First-principles data

| Compound | Space group | Theory | V/N [Å³ per atom] | measured |
|---|---|---|---|---|
| CsKCd$_2$As$_2$ | P4mm | PET-OMAD-S (machine-learned potential) | 29.2 | - |
| EuAgBi | P6$_3$mc | SevenNet-0 (machine-learned potential) | 28.6 | EuAgBi (P63/mmc): volume 27.94 Å³/atom (diffraction) |